DFT results

compound & space group & system & functional & result & measured \\
\hline
SrCu9Sn4 & I4/mcm & (001) face & r2SCAN & adsorption energy of whole H2 in r2SCAN -0.08 eV & - \\
cesium tungstate & Pnma & - & r2SCAN & mean surface energy of the equilibrium shape 0.23 J/m²; share of the equilibrium shape on its main form of face 28 %; flatness of the equilibrium shape 1.1; elongation of the equilibrium shape 1.057; sphericity of the equilibrium shape 0.95; formation energy of a 5 nm particle -2.334 eV per atom & - \\
zinc chromate & Cmcm & - & r2SCAN & bulk modulus 80 GPa & - \\
BaAg2SiS4 & I222 & - & QSGW & computed band gap 2.8 eV & BaAg2SiS4 (I-42m): band gap 2.32 eV (powder, diffuse reflectance) \\